Computed values

Within r2SCAN+rVV10, Cs1 S4 Sc3 [R-3m] is found to have a net moment of 0.0 μB/atom.

Sn3Ge20 [Pm-3n] was studied in HSE06, where its calculated band gap equals 1.7 eV.

Within r2SCAN+rVV10, Co4 Cu1 Ga9 Ge2(11-1) [P2] (NM calculation) is found to have a surface energy of 1.2 J/m2.

Within HSE06, Hf1 O5 Sc2 [C2/c] is found to have a calculated least direct gap of 5.96 eV.

Cr1 Ge1 Te3 [R-3] was studied in r2SCAN+rVV10, where its elongation of the equilibrium shape equals 1, its flatness of the equilibrium shape equals 3.77, its share of the equilibrium shape on its main form of face equals 59 %, its mean surface energy of the equilibrium shape equals 0.33 J/m², its formation energy of a 5 nm particle equals -0.204 eV per atom and its sphericity of the equilibrium shape equals 0.71.

Pb2OIF [Cmme] was studied in HSE06, where its calculated least direct gap equals 3.46 eV and its calculated band gap with spin-orbit coupling equals 2.67 eV.

Ba5Sr2O5(O2)2 [I4/mmm] was studied in r2SCAN, where its electronic permittivity equals 3.68, its lowest optical vibration at Γ equals 36 cm⁻¹ and its highest vibration at Γ, with the longitudinal shift equals 940 cm⁻¹.

Within r2SCAN, Cl7 Cu2 H4 Mg2 P1 [Pc] is found to have a net moment of 0.0 μB/atom.

Within HSE06, B3 La1 N1 [I4/mmm] is found to have a calculated band gap of 0.0 eV.

Within r2SCAN, Cu1 Zr1 [P4/nmm] is found to have a net moment of 0.0 μB/atom.

Ga1 Li1 O4 Si1(110) [Imma] was studied in r2SCAN, where its surface energy equals 1.0 J/m2.

Within r2SCAN, Na1 O24 Pr9 S2 Si6 [P3] is found to have a volume of 14 Å³/atom.

Within r2SCAN, Hf2 Sb2 Ta1 [I4/mmm] is found to have a density of 11.84 g/cm³, a cohesive energy of 5.59 eV/atom and a states at Fermi level of 0.417 per eV per atom.

Within G0W0 with the Bethe-Salpeter equation (from r2SCAN), Li₂WO₄-I is found to have a calculated optical gap by G0W0 and the Bethe-Salpeter equation of 5.37 eV, an energy of the lowest direct exciton by G0W0 and the Bethe-Salpeter equation of 5.37 eV and a calculated binding energy of the exciton that the optical gap counts of 2.76 eV. In the lab, it shows an optical gap of 3.5 eV (indirect-transition Tauc fit, Kubelka-Munk Tauc plot).

CsRbIn2F6 [Pc] was studied in r2SCAN+rVV10, where its net moment equals 0.0 μB/atom.

LaAu2Cd8In [I41/amd] was studied in r2SCAN, where its net moment equals 0.0 μB/atom.

The (310) surface of Hf2TaSi2 [P4/mbm] was studied in r2SCAN, where its surface energy equals 2.6 J/m2.

Within HSE06+D3, tellurite (TeO₂) is found to have a calculated least direct gap of 3.34 eV, a calculated band gap with spin-orbit coupling of 3.26 eV, a density of 5.89 g/cm³ and an energy above competing phases of -62 meV/atom. In the lab, it shows an optical gap of 3.7 eV (optical absorption) and a density of 5.91 g/cm³ (tellurite).

The (10-14) surface of calcite-type InBO3 [R-3c] (atoms: relaxed in HSE06, against: InP) was studied in band alignment (HSE06, as a correction to r2SCAN+rVV10), where its barrier for electrons from InP by HSE06 equals 0.44 eV, its barrier for holes from InP by HSE06 equals 2.93 eV and its limiting barrier from InP by HSE06 equals 0.44 eV.

Be1 Cu6 Er6 Si5(11-22) [P31m] was studied in r2SCAN, where its surface energy equals 1.4 J/m2.

Interstitial H in NaSrInO3 [C2/m] was studied in a hydrogen-like model (on r2SCAN's band mass) (remark: a hydrogen-like estimate), where its interstitial hydrogen's donor level below the conduction-band bottom, by HSE06 equals 0.03 eV and its defect's deepest level by HSE06, from the nearer band edge equals 0.03 eV.

Within HSEsol, Be7 Mg4 Si1 Te12 [P1] is found to have a net moment of 0.0 μB/atom.

S1 Tl2 [P6₃/mmc] was studied in r2SCAN, where its bulk modulus equals 15 GPa.

Within the study of adsorption in HSE06+D4 (starting from r2SCAN's structures), Al7 Ti5(001) [C2/m] is found to have an adsorption energy of H by HSE06+D4 of -0.58 eV, an adsorption energy of N by HSE06+D4 of -1.58 eV and an adsorption energy of H less that of N by HSE06+D4 of 0.99 eV.

Ni4 Sn1 Zr1 [F-43m] was studied in r2SCAN, where its density equals 9.11 g/cm³, its energy above competing phases equals 29 meV/atom, its cohesive energy equals 4.95 eV/atom and its states at Fermi level equals 0.82 per eV per atom.

Within r2SCAN+rVV10, Hg1 O6 Sb2(0001) [P-31m] is found to have a semilocal ionisation energy of 7.52 eV and a semilocal electron affinity of 6.35 eV.

La12CoNi9Ir2Al12 [Pm] was studied in r2SCAN+rVV10, where its shear modulus equals 32 GPa and its Young's modulus equals 86 GPa.

Ba2AsCl [R-3m] was studied in HSE06+D3, where its volume equals 35 Å³/atom.

Within r2SCAN, Cr15 N64 Zn47 Zr2 [Cm] is found to have a density of 5.59 g/cm³ and a cohesive energy of 3.74 eV/atom.

Ni2PtGa [P4/mmm] was studied in PBEsol, where its shear modulus equals 86 GPa and its Young's modulus equals 228 GPa.

Within r2SCAN, beta-RbNdMo₂O₈ (remark: 4f moments left out) is found to have a net moment of 0.0 μB/atom.

α-FeP₄ was studied in r2SCAN, where its volume equals 14 Å³/atom. Experiment gives FeP4 (C2221) a volume of 14.13 Å³/atom (diffraction).